With DFT (LDA), we obtain for lithium fluoride (F$\bar{4}$3m, no. 216) an E$_{form}$ of -3.16 eV atom⁻¹. In the lab, LiF (Fm-3m) shows a formation enthalpy of -612 kJ/mol (standard enthalpy). With MS2, we obtain for AgAuTe (Cmcm) (remark: doubtful: it includes the strain energy of another functional's geometry) an E$_{form}$ of 0.06 eV atom⁻¹. With rev-vdW-DF2, we obtain for Hf$_{2}$ZrNbO$_{8}$ (Amm2, no. 38) (+0.5% biaxial strain in the (010) plane) a calculated band gap of 0.00 eV. With hybrid DFT (HSE06), we obtain for In7AlAs8 (Pmm2) a calculated E$_{g}$ (direct) of 0.669 eV. With PBEsol+D3(BJ), we obtain for rutile stannic oxide (P4$_{2}$/mnm, no. 136) (+2% uniaxial strain along [001]) a calculated E$_{g}$ (direct) of 0.755 eV. Experiment gives unstrained SnO2 (rutile, P42/mnm) a band gap of 3.7 eV (0 K). Calculations on GaAl$_{3}$N$_{4}$ (P3m1, no. 156) (-0.8% uniaxial strain along [0001]) with DFT (PBEsol) yield a static relative permittivity of 9.0. Calculations on Pd$_{6}$GeSi$_{2}$ (P$\bar{6}$2m, no. 189) with DFT (r2SCAN) yield an average volume per atom of 14.5 A^3/atom. Calculations on FeMnNi (Fmm2, no. 42) with PET-OMat-S (machine-learned potential) yield a bulk modulus K of 102 GPa. Calculations on Ba$_{3}$HfTi$_{2}$O$_{9}$ (Pmm2, no. 25) with PW91 (remark: doubtful: it includes the strain energy of another functional's geometry) yield an E$_{form}$ of -3.34 eV atom⁻¹. With PET-OMAD-S (machine-learned potential), we obtain for MgW (Cmmm, no. 65) (+1.5% biaxial strain in the (001) plane) an average volume per atom of 17.0 A^3/atom. In experiments on unstrained MgW (P2/c), the volume is 32.58 Å³/atom (diffraction). Calculations on ScRuZn2 (Fm-3m) with DFT (PBE) yield a DOS within ~0.2 eV of E$_{F}$ of 1.086 states/eV per atom and an avg. Fermi velocity v$_{F}$ of 3.310 10⁵ m/s. With DFT (r2SCAN), we obtain for NaCl-type gadolinium mononitride (at 4 GPa) an average volume per atom of 15.0 A^3/atom. In experiments on GdN (Fm-3m) at ambient pressure, the volume is 15.62 Å³/atom (diffraction). Calculations on ZrSi$_{4}$CGe$_{4}$ (Imm2, no. 44) with DFT (PBE) yield a DOS within ~0.2 eV of E$_{F}$ of 0.307 states/eV per atom. Calculations on beta-lithium sulphate (P2$_{1}$/c, no. 14) (-3% uniaxial strain along [010]) with HSE06@PBE yield a calculated E$_{g}$ (direct) of 8.022 eV. Calculations on W$_{2}$CrAlN$_{2}$ (P4mm, no. 99) (-1.5% biaxial strain in the (001) plane) with DFT (PBEsol) yield an a-axis lattice constant of 2.846 Å, a unit-cell parameter c of 8.247 Å, a ρ$_{calc}$ of 11.80 g/cc, a nearest-neighbor distance averaged over all atoms of 2.155 Å, a shortest W–X distance (X in the first shell) of 2.035 Å and a longest W bond length in the first coordination shell of 2.229 Å. Calculations on BaSrIrO4 (I4mm) (-4.5% uniaxial strain along [100], other dimensions held) with DFT (PBE) (remark: doubtful) yield an elastic strain energy of 17.56 meV/atom.